DFT results

Compound; Space group; experiment; Method; Volume [Å³ per atom]
Na2ZnSnO4; C2/m; -; DFT-LDA; 11.1
Mn4Cu; R-3m; -; PET-OMat-S (machine-learned potential); 11.0
In5AlN6; P-4m2; -; GFN1-xTB (tight binding); 16.4
Mg2TiSiO6; R3; -; SevenNet-l3i5+D3(BJ) (machine-learned potential); 9.6
ordered Sn0.0625Si0.25Ge0.6875; Pm; -; SevenNet-l3i5 (machine-learned potential); 23.6
anatase HfO2; I41/amd; HfO2 (P21/c): volume 11.53 Å³/atom (diffraction); GGA-PBEsol; 13.8
omega-phase Zr; -; Zr (Im-3m): volume 23.72 Å³/atom (diffraction); PET-MAD-S 1.6 (machine-learned potential); 23.2
ordered NiGe0.5Si0.5; Pmc21; -; PET-OMat-S (machine-learned potential); 12.9
Cs2Mg2Br3I3; P-6m2; -; BLYP+D3; 39.7
SrPbTiSnO6; F-43m; -; GGA-PBE; 13.2
L12 Au3Cu; -; volume 15.76 Å³/atom (diffraction); GGA-PBEsol; 15.6
Fe2SbAsS2; P21; -; GGA-PBEsol; 15.0
WMo2; Fmmm; -; EAM (force field); 15.8
AlGa3P3As; Amm2; -; GFN1-xTB (tight binding); 22.4
Sn3SiO8; R-3; -; GGA-PBE; 10.4
Be3B2O6; P42/mnm; -; GGA-PBEsol; 6.9